Simulation summary

Zr3SiO8 [Cmmm], neutral vacancy on the O sublattice (next to 3 Zr), relative to the pure elements, supercell of 24 atoms | PBEsol | E_form 6.30 eV
Al2PAs [R3m], (11-20) surface, 7.9 Å film | r2SCAN | EA 4.24 eV
HfWO4 [Cmmm] | r2SCAN | near-Fermi-level density of states (DOS, window half-width ≈ 0.4 eV) 0.626 states/eV per atom
BiSbSe3 [Cm], freestanding sheet, 2 layers thick | PBE+D3 (remark: doubtful) | EA 5.03 eV
MgZn4S5, (11-20)-oriented film, approximately 8 Å thick, indexed in the unit cell of the ordered structure | PBE | EA 3.53 eV
rock-salt CdSe(110) surface, 8.0 Å thick layer | PET-MAD-S 1.6 (machine-learned potential) | γ_surf 0.54 J/m²
AgSnSe2 [R-3m] | AM05 | near-Fermi-level density of states (DOS, window half-width ≈ 0.4 eV) 0.284 states/eV per atom
AlGaAs2 [Cm], Hg substituting for Ga (site 3 of 3), 1 in 9 | revPBE+D3(BJ) (remark: doubtful: it includes the strain energy of another functional's geometry) | ΔE_sub 1.72 eV
NbCrC(100) surface [P4/nmm], 4.6 Å thick layer | r2SCAN (remark: doubtful) | magnetization M 0.27 μ_B/atom
AuCuSn2 [R3] | PET-MAD-S 1.6 (machine-learned potential) | cell volume per atom 20.9 Å^3/atom
NbSSe [P3m1], neutral vacancy on the S sublattice (site 1 of 4), simulation box of 36 atoms | r2SCAN (remark: doubtful) | near-Fermi-level density of states (DOS, window half-width ≈ 0.4 eV) 0.643 states/eV per atom
Rh [Fm-3m], (111) surface, 8.7 Å film | SCAN | N(EF) 1.310 states/eV per atom
tetragonal TlInTe2 | r2SCAN | lattice parameter a 8.658 Å | c 7.280 Å [experiment: a = 8.478, c = 7.186 Å (diffraction)]
AgCuAl [P3m1], (11-20) surface, 7.0 Å film | PBEsol | E_vac − EF 4.26 eV
Ca3PCl3 [Pm-3m], neutral vacancy on the Ca sublattice, simulation box of 28 atoms | PBE (remark: doubtful: the moment doesn't fit the electron count, so bands are partly filled on this k-mesh) | net spin magnetization integrated over the cell 1.145 Bohr magnetons | largest single-site spin moment (m_max) 0.190 Bohr magnetons
cubic GaAs(110) surface, 6.1 Å thick layer | PBE | VBM depth below vacuum 5.02 eV [experiment: ionisation energy = 5.47 eV (single crystal, (110) face, cleaved surface, photoelectric yield spectra)]
TiSi [Fm-3m], (110) surface, 10.7 Å film | PBE | near-Fermi-level density of states (DOS, window half-width ≈ 0.2 eV) 0.759 states/eV per atom
1T-HfS2 [P-3m1] | optB86b-vdW | CBM effective mass 0.55 m_e
ScInN2 [R-3m], Ge substituting for N, 1-in-14 replacement | SCAN | largest single-site spin moment (m_max) 0.239 Bohr magnetons
quartz (SiO2) [P3_221], (0001) face, 5.5 Å thick layer | r2SCAN (remark: doubtful: it includes the strain energy of another functional's geometry) | γ_surf 2.56 J/m² [experiment: SiO2 (quartz, P3121): mean surface energy = 0.78 J/m² (powder)]
MoSeTe [P-3m1], freestanding sheet, 3 layers thick | rev-vdW-DF2 (remark: doubtful) | EA 3.90 eV
hexagonal MoP(11-20) surface, 4.8 Å thick layer | r2SCAN+rVV10 | E_vac − EF 4.87 eV
Mg2HgZnTe4 [R3m] | RPBE | harmonic average of the effective mass of holes over crystal directions 0.236 m_e
tetradymite-type Sb2SeTe2 [R-3m], freestanding sheet, 2 layers thick | HSE06 | VBM depth below vacuum 4.91 eV
PdNiSi2(110) surface [Pmm2], 11.4 Å thick layer | LDA | near-Fermi-level density of states (DOS, window half-width ≈ 0.2 eV) 0.244 states/eV per atom
ScBi2AlO6 [R3], Cd substituting for Bi (site 1 of 2), 25% Cd substitution | LDA | net spin magnetization integrated over the cell 0.935 Bohr magnetons | largest single-site spin moment (m_max) 0.121 Bohr magnetons
Ti4Sb3 [I-43d], Sn substituting for Sb, 1-in-12 replacement | optB88-vdW (remark: doubtful: it includes the strain energy of another functional's geometry) | ΔE_sub 0.33 eV
Hf3TiS8, freestanding sheet | SCAN | EA 5.48 eV
Cu2GeSe3 [Cm], Sb substituting for Ge, 1 in 5 | PET-OMat-S (machine-learned potential) | ΔE_sub 0.56 eV
LiVO2 [R-3m] | AM05 | near-Fermi-level density of states (DOS, window half-width ≈ 0.2 eV) 0.532 states/eV per atom | average Fermi velocity 2.891 10⁵ m/s
MgZn3O4 [Amm2] | PBE | Mg–neighbour distance averaged over the 4 closest atoms 1.986 Å
NiO [R-3m], F substituting for O, 1 in 14 | PBEsol | lattice parameter a 2.935 Å | c 7.127 Å | mean distance between the dopant and its 6 nearest neighbours 2.159 Å | relative change in volume per atom 1.305 %